DFT results

Formula & Symmetry & Theory & Result & observed \\
\hline
RaPbCl6 & R-3 & r2SCAN+rVV10 & formation energy from the elements -1.69 eV per atom & - \\
MnTcI$_{3}$Br$_{3}$ & P1, triclinic & r2SCAN+U & ρ 4.53 g/cm³ & - \\
NbKrBr$_{5}$ & P$\bar{1}$, triclinic & r2SCAN+rVV10 & formation energy from the elements -0.88 eV per atom & - \\
ZrOsP & P$\bar{6}$2m, hexagonal & DFT (r2SCAN) & ρ 11.27 g/cm³; energy relative to competing phases 26 meV atom⁻¹; E$_{coh}$ 6.74 eV per atom; DOS at the Fermi level 0.67 per eV per atom & - \\
SrCO3 & P212121 & DFT (r2SCAN) & atomic volume 14.1 Å³/atom & SrCO3 (Pnma): volume = 12.95 Å³/atom (diffraction) \\
CsNa$_{11}$Th$_{6}$F$_{36}$ & R3, rhombohedral & DFT (r2SCAN) & modulus of rigidity 14.6 GPa; Young's modulus 39 GPa & - \\
Na2LaSbSe4 & P2/m & r2SCAN+rVV10 & net spin moment 0.00 μ_B/atom & - \\
Cs2CuBi & Cmcm & DFT (PBE) & formation energy from the elements -0.23 eV per atom & - \\
Mg$_{4}$Sb$_{2}$S & R3m, rhombohedral & DFT (r2SCAN) & theoretical band gap 0.93 eV & - \\
FeS & I-4m2 & r2SCAN+rVV10 & bulk modulus K 66 GPa & FeS (troilite, P-62c): bulk modulus = 82 GPa (single crystal, diamond-anvil XRD) \\
La$_{5}$Cr$_{3}$Tc$_{3}$O$_{18}$ & P1, triclinic & r2SCAN+U & net spin moment 0.00 μ_B/atom & - \\
TlRu2O4(PO4) & C2 & DFT (r2SCAN) & net spin moment 0.00 μ_B/atom & - \\